First-principles data

| compound | space group | expt. | theory | result |
|---|---|---|---|---|
| Na₂LiInP₂ | No. 115 | - | GGA-PBE | elastic constant C33 74.46 GPa; elastic constant C44 18.92 GPa; Poisson's ratio (Hill average) 0.248; longitudinal speed of sound in a polycrystal 4.743 km/s; transverse speed of sound in a polycrystal 2.745 km/s; elastic Debye temperature 329.0 K |
| InGa₂As₃ | No. 156 | - | r2SCAN meta-GGA | elastic constant C33 137.6 GPa; elastic constant C44 35.02 GPa; Poisson's ratio (Hill average) 0.255; Vickers hardness (empirical estimate) 5.763 GPa; longitudinal speed of sound in a polycrystal 4.643 km/s; transverse speed of sound in a polycrystal 2.664 km/s |
| CdZnSe₂ | No. 156 | - | GGA-PBEsol | elastic constant C33 109.7 GPa; elastic constant C44 16.75 GPa; Poisson's ratio (Hill average) 0.344; longitudinal speed of sound in a polycrystal 3.863 km/s; transverse speed of sound in a polycrystal 1.885 km/s; elastic Debye temperature 215.0 K |
| CaPbHf2O6 | P4/mmm | - | GGA-PBE | elastic constant C33 326.0 GPa; elastic constant C44 57.20 GPa; Poisson's ratio (Hill average) 0.283; longitudinal speed of sound in a polycrystal 5.737 km/s; transverse speed of sound in a polycrystal 3.154 km/s; elastic Debye temperature 432.4 K |
| HfO₂ | No. 137 | HfO2 (phase not stated): Poisson's ratio 0.25 (bulk value) | r2SCAN meta-GGA | elastic constant C33 317.9 GPa; elastic constant C44 18.00 GPa; Poisson's ratio (Hill average) 0.357 |
| Ni₇Si₄ | No. 187 | - | GGA-PBEsol | elastic constant C33 340.8 GPa; elastic constant C44 53.48 GPa; Poisson's ratio (Hill average) 0.346; longitudinal speed of sound in a polycrystal 6.527 km/s; transverse speed of sound in a polycrystal 3.165 km/s; elastic Debye temperature 474.0 K |
| RbAlH₄ | No. 119 | - | GGA-PBEsol | elastic constant C33 14.95 GPa; elastic constant C44 0.96 GPa |
| CuAu-ordered GaAlN2 | P-4m2 | - | GGA-PBE | elastic constant C33 263.4 GPa; elastic constant C44 158.9 GPa |
| rutile WO₂ | - | - | r2SCAN meta-GGA | elastic constant C33 547.1 GPa; elastic constant C44 161.4 GPa; Poisson's ratio (Hill average) 0.280 |
| RuO₂ | No. 136 | - | GGA-PBEsol | elastic constant C33 579.0 GPa; elastic constant C44 115.4 GPa; Poisson's ratio (Hill average) 0.346 |
| PbSi₁₁ | No. 156 | - | GFN1-xTB (tight binding) | elastic constant C33 132.8 GPa; elastic constant C44 27.50 GPa; Poisson's ratio (Hill average) 0.302; longitudinal speed of sound in a polycrystal 6.093 km/s; transverse speed of sound in a polycrystal 3.246 km/s; elastic Debye temperature 377.7 K |
| CdMg2SeTe2 | P3m1 | - | r2SCAN meta-GGA | elastic constant C33 70.49 GPa; elastic constant C44 12.94 GPa; Poisson's ratio (Hill average) 0.340; longitudinal speed of sound in a polycrystal 3.767 km/s; transverse speed of sound in a polycrystal 1.855 km/s; elastic Debye temperature 196.1 K |
| Rb₂CaZnF₆ | No. 123 | - | DFT-LDA | elastic constant C33 164.2 GPa; elastic constant C44 30.46 GPa |
| YScP₂ | No. 123 | - | GGA-PBEsol | elastic constant C33 228.4 GPa; elastic constant C44 46.23 GPa |
| In₂ScAlO₆ | No. 123 | - | GGA-PBEsol | elastic constant C33 261.7 GPa; elastic constant C44 37.20 GPa; Poisson's ratio (Hill average) 0.346; longitudinal speed of sound in a polycrystal 6.431 km/s; transverse speed of sound in a polycrystal 3.117 km/s; elastic Debye temperature 464.1 K |
| Ag3IBr2 | P-3m1 | - | GGA-PBE | elastic constant C33 46.82 GPa; elastic constant C44 9.34 GPa |
| t-Te | - | C33 70.8 GPa (trigonal, single crystal, 298 K), C44 32.7 GPa (trigonal, single crystal, 298 K), Poisson's ratio 0.33 (hexagonal), longitudinal speed of sound 2610 m/s, transverse speed of sound 1.41 km/s (polycrystal, 98% dense, ultrasonic pulse-echo), Debye temperature 153 K (low temperature limit) | r2SCAN+D4 | elastic constant C33 67.52 GPa; elastic constant C44 29.40 GPa; Poisson's ratio (Hill average) 0.219; longitudinal speed of sound in a polycrystal 2.549 km/s; transverse speed of sound in a polycrystal 1.530 km/s; elastic Debye temperature 154.2 K |
| Ba₃ZrHf₂O₉ | No. 123 | - | DFT-LDA | elastic constant C33 370.7 GPa; elastic constant C44 93.89 GPa; Poisson's ratio (Hill average) 0.248; longitudinal speed of sound in a polycrystal 6.467 km/s; transverse speed of sound in a polycrystal 3.742 km/s; elastic Debye temperature 512.2 K |
| InGa₃Te₂Se₂ | No. 156 | - | PBE+D3(BJ) | elastic constant C33 33.12 GPa; elastic constant C44 11.11 GPa; Poisson's ratio (Hill average) 0.244 |
| w-BN | P63mc | Knoop hardness 3400 kgf/mm², or 33.34 GPa (wurtzite), longitudinal speed of sound 16000 m/s (wurtzite, orientational average, inelastic X-ray scattering), transverse speed of sound 11450 m/s (wurtzite, orientational average, inelastic X-ray scattering); BN (cubic, F-43m): Poisson's ratio 0.15 | GGA-PBEsol | elastic constant C33 1052 GPa; elastic constant C44 333.1 GPa; Poisson's ratio (Hill average) 0.123; Vickers hardness (empirical estimate) 58.82 GPa; longitudinal speed of sound in a polycrystal 16.09 km/s; transverse speed of sound in a polycrystal 10.55 km/s |
| In₂BAs₃ | No. 156 | - | GGA-PBE | elastic constant C33 141.1 GPa; elastic constant C44 26.79 GPa; Poisson's ratio (Hill average) 0.315; Vickers hardness (empirical estimate) 3.691 GPa; longitudinal speed of sound in a polycrystal 4.129 km/s; transverse speed of sound in a polycrystal 2.148 km/s |
| Janus SnSSe | P3m1 | - | r2SCAN+D3(BJ) | elastic constant C33 28.35 GPa; elastic constant C44 9.32 GPa |
| WS₃ | No. 191 | - | GGA-PBE | elastic constant C33 204.1 GPa; elastic constant C44 20.17 GPa |
| GeSnO₂ | No. 99 | - | rev-vdW-DF2 | elastic constant C33 40.34 GPa; elastic constant C44 26.84 GPa; Poisson's ratio (Hill average) 0.272 |